Simulation summary

Compound  Space group  Case  Functional  Remark  Computed band gap [eV]  experiment
CsSbCl6 (cesium hexachloroantimonate(V))  R-3  -  WC  -  1.98  -
GaN2STi4  P-6m2  in the unit cell of Ti4GaC2S  AM05  -  0.00  -
CaAuAs  Cmcm  -  HSE06  -  0.00  -
As2Au2GeSn  P1  -  rev-vdW-DF2  -  0.00  -
CsIrS2  R3m  -  GW (G0W0@r2SCAN)  -  2.18  -
GaInS2Te  Cmc21  -  rVV10  -  0.68  -
HfN6Ru4V  P3m1  -  HSE06  -  0.00  -
SbSeBr (antimony selenobromide)  P63mc  in the unit cell of SbSeCl  r2SCANh  -  1.23  unstrained SbSeBr (SbSI type, Pnma): band gap = 1.84 eV
AlCd2CuS4  I-4  in the unit cell of CuHg2AlS4  HSE06  -  2.20  -
YSF (yttrium sulfide fluoride)  Pnma  ε_biax = -3% in the (001) plane, all other strains zero  HSE06  -  4.01  -
C2MgO6Sr  R-3  -  HSE06  -  7.06  -
CuGeNb2  P4/mmm  -  HSE06  -  0.00  -
tetradymite (Bi2Te2S)  R-3m  -1% uniaxial strain along [11-20]  r2SCAN+rVV10  -  0.61  unstrained Bi2Te2S (R-3m): band gap = 0.22 eV (polycrystal, from the Seebeck coefficient against temperature)
O4S2Ti3  C2/m  -  HSEsol  -  2.21  -
Au2CdSiS3Te  Cm  -  LDA  doubtful: the gap is so narrow that the bands may be crossed or inverted  0.12  -
Ba2Se4Si  P21/m  -  HSE06  -  3.29  -
CoTa2  I4/mcm  -  HSE03  -  0.00  band gap = 0 eV (C16, a metal, no gap)
LuScIn  P4/nmm  -  AM05  -  0.00  -
Hg3SSeTe  Imm2  -  PBEsol+U  -  0.00  -
Cs2FI  P4/mmm  -  HSE06  -  5.33  -
AlC4HfTi2  Pmmm  -  PBEsol+DMFT  -  0.00  -
hexagonal zinc(II) selenide  -  -  HSE06  -  2.49  band gap = 2.8 eV (wurtzite, 300 K, direct)
Nb2OSe3  P3m1  -  r2SCAN+D3(BJ)  -  0.00  -
monoclinic aluminium niobate  -  (001) plane strained biaxially by -1%  revPBE0  -  5.94  -
MgMnPt2  Cmmm  -  HSE06  -  0.00  -
Ge3C  P-3m1  on the lattice of Si3C  HSE06  -  0.00  -
RbAcSe2  P63/mmc  on the lattice of RbAcTe2  DD-r2SCANH  -  3.91  -
AgAuBa2O4  C2/m  -  HSE06  -  2.56  -
HfTeH2  R-3m  on the lattice of HfSeH2  r2SCAN+D3(BJ)  -  0.00  -
Cu2In4Ni  I4/mmm  -  HSE06  -  0.00  -
PdPt2Sb2  R-3m  -  HISS  -  0.00  -
B2 RuZr  Pm-3m  -  LDA  -  0.00  -